r2SCAN+D3(BJ) run on Ga4SSe2Te in P3m1, no. 156, substitutional Sb on the Se site (site 1 of 2), 1-in-8 replacement (remark: doubtful) finished: net μ_spin per cell = 0.110 μB, maximum site-projected spin moment = 0.024 μB
PBE+D3(BJ) run on InKTe2 in I4/mcm, no. 140 finished: atomic volume = 33.5 Å³/atom [experimental value: volume = 33.53 Å³/atom (diffraction)]
r2SCAN run on Al2Ti, (010)-oriented film, around 12 Å in thickness finished: theoretical band gap E_g = 0.00 eV
MACE-MPA-0 (machine-learned potential) run on Zn2SO in P4/mmm finished: K_0 = 96 GPa